PBEsol predicts that YAlN2 (P4/mmm) has a frequency of the lowest Γ-point optical mode (negative values denote imaginary frequencies) of -310.5 1/cm. PBE predicts that Pb3SiGe4 (P-43m) has a calculated density of 6.472 g/cc, a mean nearest-neighbour (NN) spacing of 2.599 Å, a unit-cell parameter a of 6.225 Å and a mean Pb-site bond distance (CN = 4) of 2.768 Å. PBEsol predicts that BaTaNO2 (P4/mmm) has a calculated energy gap of 0.22 eV. In the lab, BaTaNO2 (Pm-3m) shows an optical gap of 1.9 eV (powder, optical absorption edge). optB88-vdW gives ordered AlAs0.5Sb0.5 (R3m) a frequency of the lowest Γ-point optical mode (negative values denote imaginary frequencies) of 62.11 1/cm. r2SCAN predicts that MgNb3 (Fm-3m) has a density of states within about 0.2 eV of the Fermi energy of 1.013 states/eV per atom. r2SCAN predicts that AlB2N3 (Cmc21) (+1.6% biaxial strain in the (010) plane, other dimensions held) has a mean nearest-neighbour (NN) spacing of 1.616 Å, a minimum first-shell coordination distance d_min of B of 1.563 Å and a d_max from B to its first coordination shell of 1.666 Å. LDA gives NaNbSe2 (P63/mmc) (-2.4% biaxial strain in the (0001) plane) a calculated lowest direct bandgap of 1.156 eV. PET-MAD-S 1.6 (machine-learned potential) predicts that Pb2ZrTiO6 (I4mm) (-0.8% biaxial strain in the (001) plane) has a strain energy of 1.125 meV per atom and an average in-plane stress (tensile positive) of -1.633 GPa. GW (G0W0@PBE) gives GaN (P63/mmc) a calculated lowest direct bandgap of 2.845 eV. In the lab, GaN (wurtzite, P63mc) shows a band gap of 3.44 eV (300 K). LDA predicts that CuBSe2 (P3m1) has a frequency of the lowest Γ-point optical mode (negative values denote imaginary frequencies) of 66.98 1/cm. r2SCAN gives Lu2Si3N4O3 (P-421m) an elastic-constant Debye temperature T_D of 581.0 K. optB86b-vdW gives NaMgAs (P4/nmm) (-2.25% biaxial strain in the (001) plane) a calculated lowest direct bandgap of 1.120 eV. PET-OMAD-S (machine-learned potential) predicts that Ba2HfZrP4 (P4mm) has a volume per atom of 27.6 Å^3/atom. PBEsol gives TaVSe5 (I4mm) (at 3 GPa) a unit-cell parameter a of 6.568 Å, a c of 10.94 Å, a calculated density of 4.411 g/cc, a mean nearest-neighbour (NN) spacing of 2.288 Å, a minimum first-shell coordination distance d_min of Ta of 2.317 Å and a d_max from Ta to its first coordination shell of 2.423 Å. PBE predicts that zircon-type TmVO4 (-1% uniaxial strain along [110]) has a net spin moment of 0.33 μ_B/atom. PBEsol predicts that ordered Si0.5Sn0.5 (P3m1) (+3% biaxial strain in the (0001) plane) has a calculated energy gap of 0.00 eV. PBEsol gives cubic perovskite YAlO3 a volume per atom of 9.9 Å^3/atom. In experiments on YAlO3 (P63/mmc), the volume is 12.34 Å³/atom (diffraction). MACE-MPA-0+D3(BJ) (machine-learned potential) predicts that ordered Ga0.5Al1.5O3 (R-3) (-1% biaxial strain in the (0001) plane) has a strain energy of 3.253 meV per atom and an average in-plane stress (tensile positive) of -5.607 GPa. GFN1-xTB (tight binding) gives GeSi2 (I-4m2) (-2% uniaxial strain along [001]) a strain energy of 2.237 meV per atom and a uniaxial stress σ (positive in tension) of -1.543 GPa. LDA predicts that ordered Si0.5Ge0.25Sn0.25 (P3m1) (-3% uniaxial strain along [11-20]) has a unit-cell parameter a of 4.035 Å, a c of 13.39 Å, a calculated density of 4.442 g/cc, a mean nearest-neighbour (NN) spacing of 2.413 Å, a minimum first-shell coordination distance d_min of Ge of 2.366 Å and a d_max from Ge to its first coordination shell of 2.624 Å. optB88-vdW predicts that HfZr2TaS8 (P2/m) has a volume per atom of 21.8 Å^3/atom. r2SCAN predicts that In3AlSb2As2 (C2) has a calculated density of 5.273 g/cc, a mean nearest-neighbour (NN) spacing of 2.596 Å, a unit-cell parameter a of 13.84 Å, a b of 6.235 Å, a c of 6.227 Å and an angle between the a and c axes of the conventional cell of 116.3 deg. PBE predicts that Al2B3N4P (Imm2) (remark: without LO-TO splitting) has a highest phonon wavenumber at q = 0 (without LO–TO splitting) of 995 1/cm. PBE+D3(BJ) gives NbMoSe3Te (P3m1) a volume per atom of 21.4 Å^3/atom. PET-OMat-S (machine-learned potential) predicts that BaGe (Cmcm) (-1% uniaxial strain along [001]) has a volume per atom of 33.9 Å^3/atom. In experiments on unstrained BaGe (Cmcm), the volume is 32.45 Å³/atom (diffraction). PET-OMat-S (machine-learned potential) gives In2AlAs2Sb (Imm2) (+2.4% biaxial strain in the (010) plane) a strain energy of 10.21 meV per atom and an average in-plane stress (tensile positive) of 2.241 GPa. r2SCAN predicts that La3Ni2B2N3 (I4/mmm) has a density of states within about 0.2 eV of the Fermi energy of 0.351 states/eV per atom. PBEsol predicts that PbLa2ZrO6 (I-42m) has a volume per atom of 16.3 Å^3/atom. PBE predicts that Mo has a density of states within about 0.2 eV of the Fermi energy of 0.628 states/eV per atom, a mean Fermi speed of 7.780 10⁵ m/s, a modulus of rigidity (Hill average) of 121.4 GPa, a Young's modulus (Voigt–Reuss–Hill average) of 316.1 GPa, a stiffness matrix element C11 of 469.1 GPa and a stiffness matrix element C12 of 163.7 GPa. In experiments on it, the shear modulus is 125 GPa (polycrystal, 293 K), the Young's modulus is 324 GPa (bcc), the C11 is 463 GPa (bcc) and the C12 is 163 GPa (body-centered cubic, quoted earlier experiment). PBE predicts that 2H delafossite CuGaO2 has an ε(0) of 10.6. PBEsol predicts that a nanosheet of Sb2S3 (+0.5% biaxial strain in its plane) has a CBM depth below vacuum of 5.25 eV. PBE predicts that Fe (I4/mmm) (+2.25% shear strain between [110] and [001]) has a mean nearest-neighbour (NN) spacing of 2.430 Å, a minimum first-shell coordination distance d_min of Fe of 2.430 Å and a d_max from Fe to its first coordination shell of 2.553 Å.